{"formula": "cubic GeSi7", "sg": "P-43m", "xc": "r2SCAN+rVV10", "volume per atom [Å³ per atom]": 20}
{"formula": "spinel CdIn2O4", "experiment": "volume 13.75 Å³/atom (diffraction)", "xc": "r²SCAN", "volume per atom [Å³ per atom]": 14}
{"formula": "CuAsSe", "sg": "Pbcn", "experiment": "volume 21.29 Å³/atom (diffraction)", "xc": "r²SCAN", "volume per atom [Å³ per atom]": 21}
{"formula": "orthorhombic Y2GaS", "sg": "Cmcm", "xc": "r²SCAN", "volume per atom [Å³ per atom]": 22}
{"formula": "chalcopyrite-type CuPN2", "xc": "r²SCAN", "volume per atom [Å³ per atom]": 10}
{"formula": "rhombohedral KTe3O6F", "sg": "R-3", "experiment": "volume 16.26 Å³/atom (diffraction)", "xc": "r2SCAN+rVV10", "volume per atom [Å³ per atom]": 16}
{"formula": "tetragonal ScMgCo4B4", "sg": "P4/mmm", "xc": "r²SCAN", "volume per atom [Å³ per atom]": 10}
{"formula": "orthorhombic Ca2FeAlO5", "sg": "Ima2", "xc": "r2SCAN+U", "volume per atom [Å³ per atom]": 12}
{"formula": "cubic Al4As3P", "sg": "P-43m", "xc": "r²SCAN", "volume per atom [Å³ per atom]": 22}
{"formula": "tetragonal CaAg2Ge2", "sg": "I4/mmm", "experiment": "volume 20.49 Å³/atom (diffraction)", "xc": "r²SCAN", "volume per atom [Å³ per atom]": 20}
{"formula": "tetragonal LiY2GaO", "sg": "P4/mmm", "xc": "r²SCAN", "volume per atom [Å³ per atom]": 18}
{"formula": "tetragonal Al2SbAs", "sg": "P-4m2", "xc": "r2SCAN+rVV10", "volume per atom [Å³ per atom]": 26}